Compound, Symmetry, Case, Method, Remark, Result, measured
YSi, P2₁/m, -, HISS, -, mean density of states in a window of roughly ±0.4 eV centred on EF 0.403 states/eV per atom, -
Sc₃Ru₂Cu, P4/mmm, -, PBEsol, -, mean density of states in a window of roughly ±0.4 eV centred on EF 0.540 states/eV per atom, -
Pd5AuAg2, Pbam, -, MS-PBEl, -, mean density of states in a window of roughly ±0.4 eV centred on EF 0.879 states/eV per atom, -
Hf₃ZrN₂, P3̄m1, "W dopant on a Zr site, 1-in-6 replacement", vdW-DF-C09, doubtful: it includes the strain energy of another functional's geometry, energy of substitution 1.5 eV, -
Zr₅Al₃, I4/mcm, -, MS-PBEl, doubtful: it includes the strain energy of another functional's geometry, ΔEf -0.4 eV atom⁻¹, formation enthalpy = -384 kJ/mol (Knudsen effusion)
AlIn₃N₃As, Pm, -, vdW-DF-cx, -, mean density of states in a window of roughly ±0.4 eV centred on EF 0.088 states/eV per atom, -
InGaZnO4, R3m, "Re substituting for In, 1 in 4", r2SCAN, -, lattice parameter a 3.322 Å; c 25.77 Å; ⟨d⟩ from the doped site to its 6 NNs 2.071 Å; relative change in mean atomic volume 0.042 %, -
NbV2Al, Fm-3m, "Mo substituting for Nb, 1 in 8", PBEsol, -, lattice parameter a 6.169 Å; ⟨d⟩ from the doped site to its 8 NNs 2.629 Å; relative change in mean atomic volume -0.832 %, -
Au₈Sb, I4/mmm, -, r2SCAN, -, ΔEf 0.1 eV atom⁻¹, -
MoSi2-type Au₂Al(100), -, 8.3-Å-thick slab, LDA, -, work function 4.8 eV, -
Cd₅Zn₃Se₆Te₂, R3m, "In dopant on a Zn site (site 1 of 3), 1-in-9 replacement", LDA, doubtful: it includes the strain energy of another functional's geometry, energy of substitution 0.4 eV, -
Y4RuNi3, P4/mmm, -, PBEsol, -, bulk modulus B 100 GPa, -
K3BP2, C2/c, "(110) surface, 18.5 Å film", r2SCAN, -, calculated lowest direct bandgap 2.004 eV, -
TaPt₉Ga₂, P4/mmm, "neutral Pt vacancy defect (site 1 of 4), 24-atom simulation cell", PBEsol, -, mean density of states in a window of roughly ±0.4 eV centred on EF 0.428 states/eV per atom, -
SrCo₄Ge₆, -, "(001)-oriented film, approximately 8 Å thick, indexed in the unit cell of the ordered structure", r2SCAN, -, ionization energy 4.4 eV, -
CdHgS₂(110), I4̄2d, 8.3-Å-thick slab, Stillinger-Weber (force field), -, specific surface energy 0.8 J m-2, -
SrMg₄AgZn₂, R3̄m, -, HISS, -, mean density of states in a window of roughly ±0.4 eV centred on EF 0.338 states/eV per atom, -
HfTiVSi₂Ge, Pmmn, -, LDA, doubtful: it includes the strain energy of another functional's geometry, mixing enthalpy with respect to Cmmm Ti₂VSi₂Ge and Cmmm Hf₂VSi₂Ge 9.431 meV atom⁻¹, -
Pd₂Sn₃, P6₃/mmc, "In dopant on a Pd site, 1-in-12 replacement", HSE06, -, mean density of states in a window of roughly ±0.4 eV centred on EF 0.322 states/eV per atom, -
2H-NbSe₂, P6₃/mmc, "Cl dopant on a Se site, 1-in-16 replacement", HSE06+D3(BJ), doubtful: it includes the strain energy of another functional's geometry, energy of substitution -1.2 eV, -
Ba₃Fe₃Si₂TaO₁₄, P321, "neutral Ta antisite on the Si site, 46-atom simulation cell, with respect to the elemental phases", r2SCAN, not the ground state, formation energy 0.9 eV, -
Sc₂BiS(112̄0), R3̄m, 7.6-Å-thick slab, HLE17, -, mean density of states in a window of roughly ±0.2 eV centred on EF 0.642 states/eV per atom, -
Co₂HfGe₂, Fmmm, -, N12, -, volume per atom 14 Å³ per atom, -
Ni₅GaBi, P4/mmm, "neutral Ni antisite on the Ga site, 28-atom simulation cell, with respect to the elemental phases", PET-OMat-S (machine-learned potential), -, formation energy 1.4 eV, -